In experiments on unstrained Si3N4 (P63/m), the volume is 10.39 Å³/atom (200 K, diffraction). With GFN1-xTB (tight binding), we obtain for beta-Si3N4 [P63/m] (-1.6% biaxial strain in the (0001) plane) a volume of 11.1 A^3/atom.